DFT results

| Crystal | Space group | Theory | Result | expt. |
|---|---|---|---|---|
| sodium triborate | No. 14 | GGA-PBEsol | lattice constant a 9.019 Å; lattice constant b 11.082 Å; lattice constant c 12.122 Å; cell angle β 90.56 degrees | - |
| uranium mononitride | No. 225 | HSEsol | lattice constant a 4.880 Å | a = 4.89 Å |
| La4Ni3O10 | Cmce | r2SCAN+U | lattice constant a 5.423 Å; lattice constant b 27.914 Å; lattice constant c 5.519 Å | a = 5.413, b = 27.96, c = 5.462 Å (diffraction, on the paper's own axes) |
| γ-silver(I) tungstate | No. 227 | r2SCAN+rVV10 | lattice constant a 9.286 Å | a = 9.35 Å (powder) |
| TlAsSe2 | No. 14 | r2SCAN meta-GGA | lattice constant a 6.365 Å; lattice constant b 24.218 Å; lattice constant c 12.733 Å; cell angle β 108.78 degrees | - |
| phosphorus pentaselenide | No. 14 | r2SCAN+rVV10 | lattice constant a 6.954 Å; lattice constant b 20.427 Å; lattice constant c 5.768 Å; cell angle β 113.88 degrees | - |
| aluminum arsenide | - | BLYP | lattice constant a 5.796 Å | a = 5.66 Å (zincblende, 291 K) |
| Na5Al3F14 | No. 128 | RPBE | lattice constant a 7.295 Å; lattice constant c 10.803 Å | a = 7, c = 10.39 Å (chiolite, powder, 298 K, X-ray diffraction) |